Q: What does vdW-DF-cx give for the sodium tantalum niobium selenide NaTaNbSe4 (space group #156)?
A: The formation energy is -0.92 eV/atom.

Q: What does r2SCAN meta-GGA give for the manganese iron zinc silicide Mn6FeZnSi2 (space group #87)?
A: The formation energy is -0.18 eV/atom.

Q: What does r2SCAN meta-GGA give for Ra2PbO4 (space group C2/m)?
A: The average volume per atom is 20.9 Å3/atom.

Q: What does HSE06 hybrid DFT give for the lead zinc fluoride Pb2ZnF6 (space group #8)?
A: The computed minimum direct band gap is 6.20 eV, the density ρ is 7.26 g/cm^3 and the decomposition energy (negative if stable) is 24 meV per atom.

Task: estimate the r2SCAN+U result for the calcium cobalt oxide CaCo4O5 (space group #4).
Answer: formation energy -1.61 eV/atom

Q: What does r2SCAN meta-GGA give for the Hf-Co-Ru-Sn compound Hf3Co2RuSn3 (space group #189)?
A: The magnetization M is 0.00 μ_B/atom.

Q: What does r2SCAN meta-GGA give for the Li-Pt-Ga-Sn compound Li2Pt2Ga3Sn (space group #160)?
A: The density ρ is 9.94 g/cm^3, the cohesive energy is 3.85 eV/atom and the total density of states (TDOS) at EF is 0.19 per eV per atom.

Q: What does r2SCAN+rVV10 give for the cesium lithium chloride CsLi2Cl3 (space group #36)?
A: The computed Eg is 6.18 eV.

Task: estimate the r2SCAN meta-GGA result for Nb2Co2GeSi (space group R3m).
Answer: computed Eg 1.22 eV

Task: estimate the r2SCAN meta-GGA result for the scandium chromium iron silicide ScCrFeSi2 (space group #67).
Answer: density ρ 4.65 g/cm^3, cohesive energy 4.76 eV/atom and total density of states (TDOS) at EF 0.395 per eV per atom

Task: estimate the r2SCAN meta-GGA result for Ce12Ni2Sn3 (space group I4/mmm).
Answer: formation energy -0.36 eV/atom

Task: estimate the r2SCAN meta-GGA result for the palladium fluoride PdF2 (space group #162).
Answer: average volume per atom 13.6 Å3/atom
Experimentally, PdF2 (P42/mnm) has a volume of 13.64 Å³/atom (diffraction).